Simulation summary

## CaMg2N2 (P-3m1)
HSE results
calculated smallest direct band-gap energy Eg,dir: 3.26 eV
bandgap calculated with spin–orbit coupling (SOC): 3.26 eV
experimental value: band gap 3.25 eV (powder, optical reflectance), band gap 3.2 eV (trigonal P-3m1, powder, 300 K, diffuse reflectance)

## Co(SO4)F (P-1)
HSE results
calculated smallest direct band-gap energy Eg,dir: 2.64 eV

## TlBa2O3Br (P4/nmm)
HSE results
calculated smallest direct band-gap energy Eg,dir: 2.18 eV
bandgap calculated with spin–orbit coupling (SOC): 0.99 eV
calculated Eg^dir (with SOC): 2.15 eV

## Rb3LiU3Se8 (R-3m)
HSE results
calculated smallest direct band-gap energy Eg,dir: 2.27 eV